1. CoCuAl2 [Cmme]: MN12-SX computed band gap 0.00 eV
2. SrTiO$_3$ (strontium titanate) [P2$_1$/m], uniaxial strain ∥ [001]: +1.5%: r²SCAN volume 16.5 Å³ per atom [measured: unstrained SrTiO3 (Pm-3m): volume = 11.91 Å³/atom (diffraction)]
3. AlSb (aluminum antimonide) [P6$_3$/mmc], +2% biaxial strain parallel to (0001): rMS-RPBEl (remark: doubtful) energy relative to the unstrained cell 3.423 meV/atom
4. NbPdCu$_4$ [F$\bar{4}$3m]: PBEsol Drude plasma energy (mean over directions) 3.834 eV, resistivity times mean free path, ρλ (mean over directions) 10.43 10⁻¹⁶ Ω m², Poisson's ratio (Hill average) 0.304, longitudinal speed of sound in a polycrystal 5.639 km/s, transverse speed of sound in a polycrystal 2.992 km/s, elastic Debye temperature 426.6 K
5. MgCdZn$_2$S$_3$Se [Cm]: r²SCAN mean electron effective mass 0.19 electron masses
6. GeSnSSe [Cm]: r²SCAN (remark: doubtful: it relaxed to a cell whose proportions differ from the given one's by over 8%) lowest optical phonon at the zone centre (negative if imaginary) 42.98 cm⁻¹, mean electronic relative permittivity 10.86, long-wavelength refractive index (mean over directions) 3.295
7. Mg$_2$Pd$_2$Ga [Immm]: HSE06 (remark: without LO-TO splitting) highest zone-center phonon frequency 286 cm⁻¹
8. FeNi$_5$Te$_6$ [R$\bar{3}$]: r²SCAN (remark: doubtful) density 8.082 g/cm³, mean distance to the nearest neighbour 2.667 Å, lattice constant a 7.012 Å, lattice constant c 16.14 Å, mean distance from Fe to its 8 nearest neighbours 2.721 Å, mean distance from Ni to its 8 nearest neighbours 2.690 Å
9. Ti$_4$GaGe [P4/mmm]: rSCAN density of states within about 0.2 eV of the Fermi level 0.452 states/eV per atom
10. Li$_2$CdIn [F$\bar{4}$3m], in the unit cell of Li$_2$IrIn: HSE06 density of states within about 0.2 eV of the Fermi level 0.187 states/eV per atom, mean Fermi velocity 13.84 10⁵ m/s
11. Ni$_9$Cu$_2$Ag [C2/m]: optB88-vdW (remark: doubtful: it includes the strain energy of another functional's geometry) energy of mixing from Ni3Cu and Ni3Ag in the R-3m structure 4.548 meV/atom
12. Ga3AlP2Sb2 [P3m1], +2% uniaxial strain along [11-20]: r²SCAN (remark: without LO-TO splitting) highest zone-center phonon frequency 425 cm⁻¹
13. MgCdSi2P4 [I-4]: r²SCAN mean electronic relative permittivity 8.646, long-wavelength refractive index (mean over directions) 2.940
14. Ca2AuO2Br [R-3m], -4.5% biaxial strain in the (0001) plane, other dimensions held: PBEsol static dielectric constant 8.3
15. Ta$_2$CuAl [I4/mmm]: SCAN density of states within about 0.2 eV of the Fermi level 0.420 states/eV per atom, mean Fermi velocity 5.308 10⁵ m/s
16. rutile germanium dioxide, uniaxial strain ∥ [001]: +1.6%: PBEsol+D3(BJ) energy relative to the unstrained cell 3.171 meV/atom, uniaxial stress, positive in tension 6.689 GPa